Computed values

* Sm2Te3 (Pnma): LDA magnetic moment 2.11 Bohr magnetons per atom
* MnSnSe<sub>3</sub> (R3, #146), spins ferromagnetic: PBE magnetic moment 0.70 Bohr magnetons per atom
* bcc Fe (Im-3m), -1.5% biaxial strain in the (001) plane: PBE magnetic moment 2.16 Bohr magnetons per atom [experimental value: unstrained Fe (Im-3m): saturation moment per atom 2.22 μB (magnetization)]
* GdGa<sub>3</sub>O<sub>6</sub> (Cm, #8): PBEsol magnetic moment 0.70 Bohr magnetons per atom
* EuIr<sub>3</sub>Ga<sub>2</sub> (P6/mmm, #191): PBE+U magnetic moment 1.16 Bohr magnetons per atom
* CrNiTe<sub>2</sub> (P-3m1, #164): AM05 magnetic moment 0.66 Bohr magnetons per atom
* TaVW<sub>2</sub>S<sub>8</sub> (Pmm2, #25): PBE+D3(BJ) magnetic moment 0.11 Bohr magnetons per atom
* WVS2Te2 (P3m1, No. 156), (0001) plane strained biaxially by +4.5%, remaining dimensions unchanged: PBE+D3(BJ) magnetic moment 0.12 Bohr magnetons per atom
* Mg<sub>2</sub>SmNd (Fm-3m, #225): r2SCAN magnetic moment 2.63 Bohr magnetons per atom
* NaMn<sub>2</sub>InS<sub>4</sub> (I-42m, #121): PBE magnetic moment 0.00 Bohr magnetons per atom
* MnNi<sub>2</sub>CoB<sub>2</sub> (Cm, #8): PBE magnetic moment 0.64 Bohr magnetons per atom
* GdY<sub>4</sub>Zn<sub>5</sub> (P4/mmm, #123): PBE+U magnetic moment 0.00 Bohr magnetons per atom